[optB88-vdW] double perovskite cesium sodium iron chloride in No. 225: Fe spin moment = 3.84 μ_B [measured: ordered moment 3.4 μB (for Fe, 1.5 K, neutron powder diffraction)]